## PdFe (space group Pm-3m), 7.5 GPa
SCAN results
density of states within about 0.2 eV of the Fermi energy: 0.968 states/eV per atom
spin polarization around the Fermi energy: -77.15 %
highest spin magnetic moment among all atomic sites: 3.229 μ_B
expt.: PdFe (P4/mmm) at ambient pressure: ordered moment 3.01 μB (powder, for Fe, neutron diffraction at room temperature)

## Y2PtSnO6 (space group R-3), same cell size and shape as La2PtSnO6
DFT-PBE results
density of states within about 0.2 eV of the Fermi energy: 0.704 states/eV per atom

## ZnAl (space group R-3m), biaxial ε_∥ = +3%, (0001) plane
WC results
density of states within about 0.2 eV of the Fermi energy: 0.323 states/eV per atom
average Fermi velocity: 13.95 10⁵ m/s

## CaZn2Pb2 (space group P4/nmm), on the lattice of CaZn2Ge2
DFT-PBE results
density of states within about 0.2 eV of the Fermi energy: 0.199 states/eV per atom